Simulation summary

Ti2MnPd2CoAl2 (space group P-4m2) by HISS (remark: doubtful) → magnetic moment per atom 0.24 Bohr magnetons per atom
Co2PdNi3 (space group P2/m) by PBEsol → magnetic moment per atom 0.95 Bohr magnetons per atom
MnCo2Ge (space group Fm-3m), +3% biaxial strain in the (001) plane, other dimensions held by MS-PBEl → magnetic moment per atom 1.25 Bohr magnetons per atom [lab value: unstrained MnCo2Ge (L21 Heusler, Fm-3m): saturation moment per atom 1.246 μB (5 K, SQUID magnetometry)]
Re2VS4Se2 (space group P3m1) by rev-vdW-DF2 → magnetic moment per atom 0.16 Bohr magnetons per atom
GdCu2Ge2 (space group I4/mmm) by BEEF-vdW → magnetic moment per atom 1.39 Bohr magnetons per atom
Fe2Pd5Ni3 (space group C2/m) by MVS → magnetic moment per atom 1.02 Bohr magnetons per atom
Cr2TaHfC4 (space group P2/m) by LDA (remark: not the ground state) → magnetic moment per atom 0.22 Bohr magnetons per atom
RhCo6Pt (space group P4/mmm), -4.5% biaxial strain in the (100) plane, other dimensions held by r²SCAN → magnetic moment per atom 1.55 Bohr magnetons per atom
CsTiSe2 (space group C2/c), -1% biaxial strain in the (100) plane by MGGAC → magnetic moment per atom 0.25 Bohr magnetons per atom
Y2FeC2 (space group C2/m), +3% biaxial strain in the (001) plane by PBEsol → magnetic moment per atom 0.15 Bohr magnetons per atom
LaCo2GeSb (space group P4/nmm), on the lattice of LaAg2GeSb by PBEsol → magnetic moment per atom 0.14 Bohr magnetons per atom
CoNi3 (space group P-6m2), +0.5% biaxial strain in the (0001) plane by r²SCAN+rVV10 → magnetic moment per atom 1.03 Bohr magnetons per atom [lab value: unstrained CoNi3 (Fm-3m): saturation moment per atom 0.9 μB (extrapolated to 0 K and infinite field, magnetic induction)]